Simulation summary

crystal & space group & experiment & functional & net moment [μB/atom] \\
\hline
NiPdCoFe & #47 & Fe0.25Co0.25Ni0.25Pd0.25 (alloy, Fm-3m): saturation moment per atom 1.478 μB (magnetization isotherm at 50 K) & r2SCAN & 1.5 \\
Ni$_3$Co$_3$Fe$_2$ & #47 & - & PBE & 1.5 \\